{"compound": "ScGa₄N₅", "space_group": "I4̄m2", "method": "GGA-PBEsol", "mean electron effective mass [m_e]": 0.21}
{"compound": "CaPbTe₂", "space_group": "P4/mmm", "method": "DFT-LDA", "remark": "without LO-TO splitting", "highest zone-center phonon frequency [cm-1]": 166}
{"compound": "ilmenite-type ZnSnO₃", "system": "+2.4% [0001] uniaxial strain", "method": "HSE", "volume [Å³/atom]": 11.6}
{"compound": "IrCu8", "space_group": "I4/mmm", "system": "-0.75% uniaxial strain along [110]", "method": "PET-MAD-S 1.6 (machine-learned potential)", "volume [Å³/atom]": 11.8}
{"compound": "Be2CdHgTe4", "space_group": "I-4", "method": "HSE", "formation energy [eV/atom]": -0.44}
{"compound": "PtMn", "space_group": "Pm3̄m", "method": "DFT-LDA", "remark": "not the ground state", "volume [Å³/atom]": 14.1, "experiment": "PtMn (P4/mmm): volume 14.66 Å³/atom (diffraction)"}
{"compound": "SrLa2O2F4", "space_group": "I4/mmm", "method": "evGW0@PBEsol", "calculated smallest direct gap [eV]": 5.658}
{"compound": "WMoO₄", "space_group": "Cmmm", "system": "-2.25% [001] uniaxial strain", "method": "HSE", "calculated band gap [eV]": 0.00}
{"compound": "MgSO₄", "space_group": "I4₁/amd", "method": "SG4", "volume [Å³/atom]": 10.2, "experiment": "MgSO4 (Pnma): volume 11.35 Å³/atom (293 K, diffraction)"}
{"compound": "BeCdGe₂As₄", "space_group": "I4̄2m", "system": "lattice fixed to that of BeZnGe₂As₄", "method": "GGA-PBEsol", "remark": "without LO-TO splitting", "highest zone-center phonon frequency [cm-1]": 562}
{"compound": "Cs₂FCl", "space_group": "R3̄m", "method": "TASK", "mean electron effective mass [m_e]": 0.64}
{"compound": "LaAuGa₃", "space_group": "I4mm", "method": "HSE", "volume [Å³/atom]": 20.6}
{"compound": "CdHgSe2", "space_group": "P4/mmm", "method": "WC", "volume [Å³/atom]": 22.9}
{"compound": "10H-ZnS", "system": "(112̄0) plane strained biaxially by +1.5%", "method": "r²SCAN", "static dielectric constant": 8.7, "experiment": "unstrained ZnS (phase not stated): static permittivity 8.4 (radar frequency)"}
{"compound": "TaS", "space_group": "P6₃/mmc", "method": "TPSS", "volume [Å³/atom]": 15.4}
{"compound": "FrPdO₂", "space_group": "Cmcm", "method": "HSE", "formation energy [eV/atom]": -0.70}
{"compound": "GeSi₃", "space_group": "I4̄2d", "system": "+3% uniaxial deformation along [100], cell otherwise fixed", "method": "r²SCAN", "lowest optical phonon at the zone centre (negative if imaginary) [cm⁻¹]": 126.1}
{"compound": "A15 V₃Ir", "method": "DFT-LDA", "volume [Å³/atom]": 13.0, "experiment": "volume 13.70 Å³/atom (diffraction)"}
{"compound": "MgLaCuP2", "space_group": "P3m1", "method": "HSE", "formation energy [eV/atom]": -1.06}
{"compound": "Sn2Mo2CGe3", "space_group": "Pmm2", "method": "HSE", "remark": "doubtful: it relaxed to a cell whose proportions differ from the given one's by over 8%", "calculated band gap [eV]": 0.00}
{"compound": "CdHg₃Te₄", "space_group": "Amm2", "system": "+1.8% shear, axes [001] and [100]", "method": "Stillinger-Weber (force field)", "lowest optical phonon at the zone centre (negative if imaginary) [cm⁻¹]": 39.75}
{"compound": "β-ZrSi", "space_group": "Cmcm", "method": "r²SCAN", "volume [Å³/atom]": 17.6, "experiment": "volume 17.49 Å³/atom (diffraction)"}
{"compound": "MgPb₂SnTe₄", "space_group": "P2/m", "method": "r²SCAN+rVV10", "remark": "doubtful: the gap is so narrow that the bands may be inverted", "mean electron effective mass [m_e]": 0.23}
{"compound": "Zr₂S", "space_group": "P3̄m1", "method": "r²SCAN-L", "volume [Å³/atom]": 20.3}